First-principles data

DFT (PBEsol) predicts that bcc Si in No. 229 has a mean atomic volume of 14 Å3/atom. In the lab, Si (Fd-3m) shows a volume of 20.02 Å³/atom (diffraction).

DFT (PBE) gives TiNi6Al in P4/mmm a mean atomic volume of 12 Å3/atom.

GFN1-xTB (tight binding) gives B5N4P in No. 160 (-1.5% biaxial strain in the (0001) plane) a mean atomic volume of 7 Å3/atom.

r2SCAN+rVV10 gives PbSnO2 in No. 99 (+2.4% biaxial strain in the (001) plane) a mean atomic volume of 19 Å3/atom.